Calculated properties

## orthorhombic LaGaSi [Pmmm]
DFT-HSE06 results
E_f: -0.81 eV per atom

## orthorhombic ZrIn2 [Fddd]
DFT-r2SCAN results
E_f: -0.17 eV per atom
experiment: ZrIn2 (I41/amd): formation enthalpy = -114.6 kJ/mol (298 K, drop solution calorimetry in liquid aluminium)

## tetragonal CdHgZn2Te4 [P-42m]
DFT (LDA) results
E_f: -0.33 eV per atom

## Zn5S3Se2 [Cm]
BLYP results
E_f: -0.80 eV per atom

## MoW3Ir2Cu2 [C222]
TM results
remark: doubtful: it includes the strain energy of another functional's geometry
E_f: 0.14 eV per atom

## rhombohedral Hg4SnS4Te [R3m]
PET-OMat-S (machine-learned potential) results
E_f: -0.03 eV per atom

## CaMgAu2Si [I-4m2]
DFT-HSE06 results
remark: doubtful: it includes the strain energy of another functional's geometry
E_f: -0.48 eV per atom

## MgScCu3Ag [R3m]
DFT-r2SCAN results
E_f: -0.17 eV per atom

## orthorhombic Zn2HfO4 [Pbam]
DFT-PBEsol results
E_f: -2.27 eV per atom

## rhombohedral NaLuPoTe [R3m], 1/1 superlattice
LDA+SOC results
remark: doubtful: it includes the strain energy of another functional's geometry
E_f: -1.03 eV per atom

## monoclinic Pb3SSe2 [C2/c]
DFT-r2SCAN results
E_f: -0.68 eV per atom

## tetragonal GaAl2N2P [I-4m2]
DFT-r2SCAN results
E_f: -0.76 eV per atom